DFT results

- Pt3Nb (space group #221): MACE-MPA-0 (machine-learned potential) highest Gamma-point phonon wavenumber of the calculated cell 167.9 cm^-1
- K2RbFrOI2 (space group #107): r2SCAN meta-GGA static εr 6.5
- Ga2MgSe4 (space group #166): HSE06+D3 calculated E_gap 1.32 eV [observed: band gap 2.2 eV (290 K, optical absorption)]
- ordered HgSe0.75S0.25 (space group #38): Stillinger-Weber (force field) (remark: without LO-TO splitting) highest phonon wavenumber at q = 0 (without LO–TO splitting) 343 cm^-1
- HgGeO3 (space group #167): r2SCAN meta-GGA hole effective mass mh* harmonically averaged over directions 1.984 m₀, highest Gamma-point phonon wavenumber of the calculated cell 719.0 cm^-1
- AlPt2Mg (space group #139), on the lattice of MgPt2In: HSE06 hybrid DFT calculated E_gap 0.00 eV
- zinc-blende MgTe, -2% uniaxial strain along [110]: TASK calculated E_gap 4.23 eV [observed: unstrained MgTe (F-43m): band gap 3.6 eV]
- Li9NTe3 (space group #221): PET-OMat-S (machine-learned potential) K0 32 GPa
- Rb2Pt3Se4 (space group Fmmm): rSCAN hole effective mass mh* harmonically averaged over directions 0.842 m₀
- InRb2Br5 (space group #123): SevenNet-l3i5 (machine-learned potential) enthalpy of formation -1.41 eV atom⁻¹
- MoFr2OCl5 (space group #107): DFT (PBEsol) C33 18.54 GPa, C44 6.93 GPa, largest atomic spin magnetic moment 0.443 Bohr magnetons, isotropic Poisson ratio (VRH) 0.279, polycrystalline P-wave velocity 2.013 km/s, transverse elastic wave velocity in the polycrystal 1.114 km/s
- Al2GaP3 (space group #119), -1.2% uniaxial strain along [001]: SOGGA calculated E_gap 1.27 eV
- OsAs4 (space group #20): PET-OMat-S (machine-learned potential) lowest q = 0 optical phonon frequency ν_opt (minus sign if imaginary) 87.54 cm^-1
- ordered Mg0.2Cd0.4Hg0.4Te (space group #160): r2SCAN meta-GGA (remark: without LO-TO splitting) highest phonon wavenumber at q = 0 (without LO–TO splitting) 257 cm^-1
- TaTiK2O6 (space group #225): MS2 enthalpy of formation -2.60 eV atom⁻¹
- GaAgTi (space group #129): AM05 (remark: doubtful: it includes the strain energy of another functional's geometry) enthalpy of formation -0.20 eV atom⁻¹
- Al2CuAg (space group #186): MACE-MPA-0 (machine-learned potential) (remark: without LO-TO splitting) highest phonon wavenumber at q = 0 (without LO–TO splitting) 293 cm^-1
- Au7Rh (space group Fm-3m): DFT (PBEsol) mean density of states in a window of roughly ±0.2 eV centred on EF 0.547 states/eV per atom
- Ga5InNPSb4 (space group #25): SG4 average volume per atom 24.2 Å³/atom
- Ta2O5 (space group #59): HSE06 hybrid DFT maximum first-shell Ta–neighbour separation r_max 2.195 Å
- In3CoBa (space group #221): AM05 (remark: doubtful) mean density of states in a window of roughly ±0.2 eV centred on EF 0.555 states/eV per atom
- CuNbO3 (space group C2/m): HSE06 hybrid DFT enthalpy of formation -2.07 eV atom⁻¹
- LuFrTe2 (space group #194): mBEEF average volume per atom 39.6 Å³/atom
- Ru3Ti2Hf (space group #123): revTPSS (remark: doubtful: it includes the strain energy of another functional's geometry) enthalpy of formation -0.77 eV atom⁻¹
- Co2LuLaSi2 (space group #74): HSE06 hybrid DFT enthalpy of formation -0.60 eV atom⁻¹
- CuAuCa2P2 (space group #187), +0.5% biaxial strain in the (10-10) plane: DFT (PBEsol) (remark: without LO-TO splitting) highest phonon wavenumber at q = 0 (without LO–TO splitting) 305 cm^-1
- LaTi2Ir3 (space group P4/mmm): vdW-DF mean density of states in a window of roughly ±0.4 eV centred on EF 0.633 states/eV per atom
- PtO2 (space group #186), -1% biaxial strain in the (0001) plane: HSE06+D3(BJ) calculated minimum vertical band gap 3.574 eV
- orthorhombic PbCsBr3 (space group #62), +0.8% uniaxial strain along [001]: DFT (PBEsol) (remark: without LO-TO splitting) highest phonon wavenumber at q = 0 (without LO–TO splitting) 145 cm^-1
- AuPtW (space group #129): DFT (PBEsol) K0 243 GPa
- Sn3InLu2O6 (space group #12), -2% biaxial strain in the (010) plane: r2SCAN meta-GGA mean density of states in a window of roughly ±0.4 eV centred on EF 0.123 states/eV per atom, average in-plane normal stress (+ tensile, − compressive) -4.918 GPa
- Ru3Nb (space group #221), on the lattice of NbNi3: r2SCAN meta-GGA lowest q = 0 optical phonon frequency ν_opt (minus sign if imaginary) 216.4 cm^-1